Formula & Space group & Case & Theory & Result & experimental value \\
\hline
monoclinic Sn$_{2}$PbSi$_{5}$ & Pm & (001) biaxial strain, ε = +3.6% & PBE & unit-cell parameter a 6.192 angstrom; b lattice parameter 4.353 angstrom; unit cell dimension c 8.249 angstrom; calculated density 4.369 g cm⁻³; average distance from each atom to its closest neighbor 2.494 angstrom; min. Pb–1NN distance 2.700 angstrom & - \\
hexagonal Ba$_{2}$H$_{3}$NO$_{6}$ & P$\bar{6}$2m & (0001) biaxial strain, ε = +3.6% & PBEsol & unit-cell parameter a 7.140 angstrom; unit cell dimension c 3.679 angstrom; calculated density 3.963 g cm⁻³; average distance from each atom to its closest neighbor 1.376 angstrom; min. Ba–1NN distance 2.784 angstrom; largest Ba–ligand distance in the first coordination shell 3.091 angstrom & unstrained Ba2H3NO6 (P-62m): a = 6.907, c = 3.803 Å (150 K, diffraction) \\
Bi8Te9 & R-3m & - & PBE+D3(BJ) & unit-cell parameter a 4.412 angstrom; unit cell dimension c 102.0 angstrom; calculated density 8.170 g cm⁻³; average distance from each atom to its closest neighbor 3.102 angstrom & a = 4.41, c = 103 Å (diffraction) \\
trigonal TbCrTeO$_{6}$ & P$\bar{3}$1c & - & PBE+U & unit-cell parameter a 5.192 angstrom; unit cell dimension c 9.862 angstrom & - \\
CrAsSe4 & - & sheet & PBEsol & unit-cell parameter a 3.415 angstrom; b lattice parameter 6.350 angstrom; average distance from each atom to its closest neighbor 2.470 angstrom; thickness t measured between outermost atomic centres 2.966 angstrom; min. Cr–1NN distance 2.446 angstrom; largest Cr–ligand distance in the first coordination shell 2.460 angstrom & - \\
triclinic WMoTeSe$_{3}$ & P1 & uniaxial strain ε = +1% along [001] & r²SCAN+rVV10 & unit-cell parameter a 3.353 angstrom; b lattice parameter 5.871 angstrom; unit cell dimension c 13.88 angstrom; calculated density 8.070 g cm⁻³; average distance from each atom to its closest neighbor 2.564 angstrom; min. Se–1NN distance 2.533 angstrom & - \\
pyrochlore Y2Hf2O7 & Fd-3m & at 8 GPa & PBEsol & unit-cell parameter a 10.25 angstrom; calculated density 7.984 g cm⁻³; average distance from each atom to its closest neighbor 2.086 angstrom; min. O–1NN distance 2.036 angstrom; largest O–ligand distance in the first coordination shell 2.219 angstrom; dilatation ΔV/V -3.956 % & - \\
monoclinic TaNb$_{3}$C$_{2}$N$_{2}$ & Cm & - & LDA & unit-cell parameter a 10.74 angstrom; b lattice parameter 3.607 angstrom; unit cell dimension c 6.305 angstrom; calculated density 8.582 g cm⁻³; average distance from each atom to its closest neighbor 2.078 angstrom; conventional-cell β 125.8 ° & - \\
orthorhombic NaAgO & Pnma & under 8 GPa pressure & r²SCAN & unit-cell parameter a 6.560 angstrom; b lattice parameter 3.053 angstrom; unit cell dimension c 7.656 angstrom; calculated density 6.361 g cm⁻³; average distance from each atom to its closest neighbor 2.222 angstrom; avg. NN distance at the O site (9 neighbors) 2.468 angstrom & - \\
rhombohedral Ca$_{2}$NBr & R$\bar{3}$m & (0001) biaxial strain, ε = +1.5% & PBEsol & unit-cell parameter a 3.717 angstrom; unit cell dimension c 20.27 angstrom; calculated density 3.575 g cm⁻³; average distance from each atom to its closest neighbor 2.608 angstrom; min. Br–1NN distance 3.059 angstrom; largest Br–ligand distance in the first coordination shell 3.059 angstrom & unstrained Ca2NBr (R-3m): a = 3.717, c = 21.558 Å \\
rhombohedral InGaPSb & R3m & - & PBEsol & unit-cell parameter a 4.213 angstrom; unit cell dimension c 21.13 angstrom; calculated density 5.174 g cm⁻³; average distance from each atom to its closest neighbor 2.552 angstrom; min. In–1NN distance 2.533 angstrom; largest In–ligand distance in the first coordination shell 2.726 angstrom & - \\
tetragonal CaCoNiP$_{2}$ & I$\bar{4}$m2 & - & PBEsol & unit-cell parameter a 3.838 angstrom; unit cell dimension c 9.355 angstrom; calculated density 5.295 g cm⁻³; average distance from each atom to its closest neighbor 2.386 angstrom; min. Ca–1NN distance 2.958 angstrom; largest Ca–ligand distance in the first coordination shell 3.025 angstrom & - \\
A15 Nb$_{3}$Al & - & - & PBE & unit-cell parameter a 5.193 angstrom; calculated density 7.250 g cm⁻³; average distance from each atom to its closest neighbor 2.673 angstrom; min. Nb–1NN distance 2.596 angstrom; largest Nb–ligand distance in the first coordination shell 3.180 angstrom & a = 5.18 Å (A15, metastable, argon jet quenched from 1940 C), density = 7.2 g/cm³ \\
orthorhombic NiSi & Pnma & under 12 GPa pressure & r²SCAN & unit-cell parameter a 5.021 angstrom; b lattice parameter 3.304 angstrom; unit cell dimension c 5.407 angstrom; calculated density 6.427 g cm⁻³; average distance from each atom to its closest neighbor 2.233 angstrom; min. Si–1NN distance 2.233 angstrom & NiSi (orthorhombic Pnma): a = 5.186, b = 3.331 Å (Pnma setting, powder XRD, on the paper's own axes); NiSi (orthorhombic, Pnma) at ambient pressure: density = 5.92 g/cm³ (theoretical density) \\
Mg5ZnO6 & C2/m & -3.6% uniaxial strain along [100] & PBEsol & unit-cell parameter a 12.53 angstrom; b lattice parameter 3.018 angstrom; unit cell dimension c 6.017 angstrom; calculated density 4.234 g cm⁻³; average distance from each atom to its closest neighbor 2.034 angstrom; min. Zn–1NN distance 2.051 angstrom & - \\
monoclinic Cd$_{5}$HgS$_{6}$ & Cm & (001) biaxial strain, ε = +1% & PBEsol & unit-cell parameter a 21.67 angstrom; b lattice parameter 4.176 angstrom; unit cell dimension c 7.101 angstrom; calculated density 5.246 g cm⁻³; average distance from each atom to its closest neighbor 2.534 angstrom; min. Cd–1NN distance 2.531 angstrom & - \\
tetragonal ZrNbN$_{2}$ & P4/mmm & (001) biaxial strain, ε = -0.5% & PBEsol & unit-cell parameter a 3.141 angstrom; unit cell dimension c 4.473 angstrom; calculated density 7.983 g cm⁻³; average distance from each atom to its closest neighbor 2.221 angstrom; min. Zr–1NN distance 2.221 angstrom; largest Zr–ligand distance in the first coordination shell 2.237 angstrom & - \\
HfSn3O8 & Pmmm & +3% biaxial strain in the (010) plane & PBEsol & unit-cell parameter a 3.301 angstrom; b lattice parameter 6.681 angstrom; unit cell dimension c 6.994 angstrom; calculated density 7.134 g cm⁻³; average distance from each atom to its closest neighbor 2.090 angstrom; min. Sn–1NN distance 2.058 angstrom & - \\
ordered GaSe$_{0.5}$S$_{0.5}$ & - & 2D form & PBE & unit-cell parameter a 3.727 angstrom; average distance from each atom to its closest neighbor 2.429 angstrom; thickness t measured between outermost atomic centres 4.723 angstrom & - \\
GaN & - & (11$\bar{2}$0) biaxial strain, ε = +3.6% & PBEsol & unit-cell parameter a 3.253 angstrom; unit cell dimension c 5.370 angstrom; calculated density 5.811 g cm⁻³; average distance from each atom to its closest neighbor 1.967 angstrom; min. Ga–1NN distance 1.967 angstrom; largest Ga–ligand distance in the first coordination shell 2.005 angstrom & unstrained GaN (wurtzite, P63mc): density = 6.1 g/cm³ (300 K); unstrained GaN (α, P63mc): a = 3.189, c = 5.184 Å \\
Co2Ni3Si10 & C2/m & -2% biaxial strain in the (001) plane & PBE & unit-cell parameter a 12.38 angstrom; b lattice parameter 3.732 angstrom; unit cell dimension c 9.366 angstrom; calculated density 4.988 g cm⁻³; average distance from each atom to its closest neighbor 2.296 angstrom; min. Ni–1NN distance 2.312 angstrom & - \\
monoclinic K$_{5}$TlV$_{2}$O$_{7}$ & Pc & - & PBE+U & unit-cell parameter a 6.560 angstrom; b lattice parameter 9.471 angstrom; unit cell dimension c 11.29 angstrom; conventional-cell β 122.6 ° & - \\
monoclinic NbW$_{3}$S$_{3}$Se$_{5}$ & Cm & - & PBE+D3(BJ) & unit-cell parameter a 25.57 angstrom; b lattice parameter 3.267 angstrom; unit cell dimension c 5.656 angstrom; calculated density 8.168 g cm⁻³; average distance from each atom to its closest neighbor 2.469 angstrom; conventional-cell β 102.3 ° & - \\
SnGe3SSe3 & Pmm2 & -0.75% uniaxial strain along [001] & PBEsol & unit-cell parameter a 3.944 angstrom; b lattice parameter 5.635 angstrom; unit cell dimension c 8.004 angstrom; calculated density 5.653 g cm⁻³; average distance from each atom to its closest neighbor 2.676 angstrom; min. Se–1NN distance 2.641 angstrom & - \\